Simulation summary

* Ni2In3 (space group P-3m1, #164), uniaxially strained by +0.8% along [11-20]: DFT (PBEsol) volume 17.4 Å³/atom; vs expt.: unstrained Ni2In3 (P-3m1): volume = 17.65 Å³/atom (diffraction)
* Ta3Mo4 (space group R3m, #160): MS2 volume 16.3 Å³/atom